Computed values

Task: estimate the DFT (r2SCAN) result for P substituting for O in MgH6Cu3O6Cl2 (P-3m1) (1 in 18) (remark: doubtful).
Answer: calculated largest spacing between adjacent energy levels near the Fermi level 0.661 eV

Task: estimate the hybrid DFT (HSE06) result for Si substituting for Ge (site 1 of 3) in SrGe2O5 (P-1) (1 in 8).
Answer: calculated largest spacing between adjacent energy levels near the Fermi level 4.437 eV and calculated energy separation between the highest filled and lowest empty states 4.437 eV

Q: What does DFT (PBEsol) give for neutral antisite antimony on the bismuth sublattice (Sb_Bi) in monoclinic Li2BiSbTe4 (P2/m) (calculated in a cell of 32 atoms)?
A: The calculated largest spacing between adjacent energy levels near the Fermi level is 0.762 eV and the calculated energy separation between the highest filled and lowest empty states is 0.762 eV.

Q: What does DFT (r2SCAN) give for a neutral Ti vacancy (site 1 of 3) in Ti3SiO8 (Pm) (24-atom cell)?
A: The calculated largest spacing between adjacent energy levels near the Fermi level is 1.837 eV and the calculated energy separation between the highest filled and lowest empty states is 0.000 eV.

Q: What does hybrid DFT (HSE06) give for a hafnium-on-aluminum substitution (Hf_Al) in scandium aluminate perovskite (Pnma) (site fraction 1/8)?
A: The calculated largest spacing between adjacent energy levels near the Fermi level is 4.944 eV, the calculated energy separation between the highest filled and lowest empty states is 1.122 eV and the M_tot per cell is 1 μB.

Task: estimate the hybrid DFT (HSE06) result for Sr2SnO4 (P42/ncm).
Answer: calculated largest spacing between adjacent energy levels near the Fermi level 4.610 eV and calculated energy separation between the highest filled and lowest empty states 4.610 eV
Experiment gives Sr2SnO4 (Cmce) an optical gap of 4.6 eV (roughly, at an unstated temperature, by optical absorption).

Task: estimate the DFT (PBEsol) result for Cd2HgZnTe4 (Pmm2).
Answer: calculated largest spacing between adjacent energy levels near the Fermi level 0.307 eV and calculated energy separation between the highest filled and lowest empty states 0.307 eV

Q: What does MGGAC give for a bismuth-on-calcium substitution (Bi_Ca) in post-titanite CaGe2O5 (site fraction 1/4)?
A: The calculated largest spacing between adjacent energy levels near the Fermi level is 3.010 eV and the calculated energy separation between the highest filled and lowest empty states is 0.000 eV.